According to DFT-r2SCAN, the Tl2Cu2HfS4(010) surface (No. 12) (7.4 Å film) has an ionization potential of 5.1 eV.
At the Stillinger-Weber (force field) level, ordered Zn0.5Hg0.5Se (No. 8) shows a Debye temperature derived from elastic moduli of 204.4 K.
At the DFT-HSE06 level, SbAsAg2Se4 (No. 10) shows a density of electronic states g(E) within roughly 0.4 eV on either side of the Fermi level of 0.093 states/eV per atom.
According to DFT-PBEsol, the Y3Se2S2(001) surface (No. 12) (20.4 Å film) has a work function Φ of 4.0 eV.
According to rev-vdW-DF2, H4NI (P4/nmm) has an isotropic shear modulus μ (Hill approximation) of 8.13 GPa, a Hill Young's modulus E_H of 20.04 GPa, a stiffness matrix element C11 of 24.10 GPa, a stiffness matrix element C12 of 12.43 GPa, a stiffness matrix element C13 of 4.64 GPa and a stiffness matrix element C33 of 21.99 GPa.
At the DFT-HSE06 level, the (100) surface of Ca2LaIr (Pnma) (11.3 Å film) shows a calculated bandgap of 0.0 eV.
According to r²SCAN+rVV10, HfPd3Te7Se (P3m1) has a density of electronic states g(E) within roughly 0.4 eV on either side of the Fermi level of 0.411 states/eV per atom.
At the DFT-r2SCAN level, Cl on the F site (ClF) (6-fold site) in layered perovskite dipotassium tetrafluorozincate (1 in 20) shows a substitution energy E_sub of 2.7 eV.
According to r²SCAN+rVV10+SOC, a free-standing 2D crystal of HfTaS2Se2 (No. 12) (2 layers) has a work function Φ of 5.1 eV.
According to BEEF-vdW, the YRhBi2(100) surface (No. 129) (9.0 Å film) has a work function Φ of 4.0 eV.
According to DFT-r2SCAN, Sn on the Al site (SnAl) (site 3 of 3) in ordered Sc0.5Al0.5N (No. 12) (1 in 8) has a substitution energy E_sub of 4.5 eV.
At the DD-r²SCANH level, α-PbO2-type germanium oxide shows a calculated largest eigenvalue gap in the neighborhood of the Fermi level of 5.167 eV and a calculated HOMO-LUMO gap of 5.167 eV. In the lab, GeO2 (rutile, P42/mnm) shows an optical gap of 5.35 eV (direct-allowed transition).
According to DFT-PBEsol, the (11-20) surface of TiPdGe (P-6m2) (8.5 Å film) has an E_surf of 1.9 J m-2.
According to rVV10, a sheet of TeAsCl (P3m1) (1 layer) has an orientationally averaged effective hole mass (harmonic average) of 0.998 m_e.
According to r²SCAN+D3(BJ), GaAl2Se3 (No. 12) (remark: doubtful) has an effective mass of electrons of 0.56 m_e.
At the DFT-r2SCAN level, the (100) surface of La2Sc2Bi2P (I4/mmm) (4.8 Å film) shows a work function Φ of 2.9 eV.
According to r²SCAN+rVV10, Fe on the In site (FeIn) (site 1 of 3) in In3BAs2Sb2 (No. 1) (1 in 12) (remark: doubtful: it includes the strain energy of another functional's geometry) has a substitution energy E_sub of 1.2 eV.
According to DFT-HSE06, the Mo2Sb3(100) surface (No. 12) (17.8 Å film) has a density of electronic states g(E) within roughly 0.2 eV on either side of the Fermi level of 0.293 states/eV per atom.
According to DFT-r2SCAN, a (010) thin film of PdNiSn (about 9 Å thick (on the ordered crystal's own axes), with Au for the outermost Pd) has a work function Φ of 4.6 eV.
According to MACE-MPA-0 (machine-learned potential), a neutral Co antisite on the Al site (CoAl) (next to 8 Al and 4 Co) in Co2Al5 (No. 194) (28-atom cell, Co-rich) has a defect formation enthalpy ΔH_f of -0.2 eV.
According to PBEsol+DMFT, NaLaFeWO6 (No. 4) has a maximum dynamically screened moment of a d shell in the paramagnetic state of 3.795 Bohr magnetons and a max. instantaneous d moment of 3.829 Bohr magnetons.
According to DFT-r2SCAN, the ordered Cd0.6Zn0.4Se0.4Te0.6(010) surface (No. 44) (8.7 Å film) has an E_vac − E_CBM of 3.8 eV.
According to r²SCAN+D3(BJ), a neutral Na vacancy in NaTlO2 (P63/mmc) (32-atom cell, from the pure elements) has a defect formation enthalpy ΔH_f of 4.5 eV.
At the DFT (LDA) level, Cu on the Ni site (CuNi) (9-fold site) in MgScNi (No. 157) (1 in 9) shows a density of electronic states g(E) within roughly 0.4 eV on either side of the Fermi level of 0.870 states/eV per atom.
According to PBEsol+D3(BJ), the Rb2GeClBr3(100) surface (No. 71) (5.2 Å film) has an ionization potential of 4.8 eV.
According to DFT-r2SCAN, Ga3Al4P6As (No. 160) has a lattice parameter along the a axis of 3.888 Å and a unit cell dimension c of 66.63 Å.
According to DFT-r2SCAN, PtNi2Ag3O6 (C2/m) has an atomic volume of 12 Å³/atom.
At the r²SCAN+SOC level, Ge on the In site (GeIn) (site 3 of 3) in La3In5 (No. 63) (1 in 20) (remark: doubtful: it includes the strain energy of another functional's geometry) shows a substitution energy E_sub of -0.4 eV.
According to DFT-HSE06, Fe on the Al site (FeAl) in Y3AlO (No. 166) (1 in 7) has a substitution energy E_sub of 1.1 eV.
At the MACE-MPA-0 (machine-learned potential) level, zircon-type scandium orthophosphate shows an atomic volume of 11 Å³/atom. Experiment gives it a volume of 10.50 Å³/atom (diffraction).
At the DFT-PBEsol level, LiNbO3-type magnesium metatitanate shows a Debye temperature derived from elastic moduli of 709.2 K. Measurements on MgTiO3 (R-3) find a Debye temperature of 687 K (from elastic constants, from the density and sound velocities measured by Liebermann).
At the DFT-r2SCAN level, AgInGa2 (No. 123) shows a lattice parameter along the a axis of 3.096 Å and a unit cell dimension c of 8.175 Å.